Computed values

HSE06@PBE run on (110) zinc blende ZnS surface in F-43m, 5.8 Å thick layer finished: ionization potential = 6.87 eV [observed: ionisation energy 7.5 eV ((110) face, photoemission)]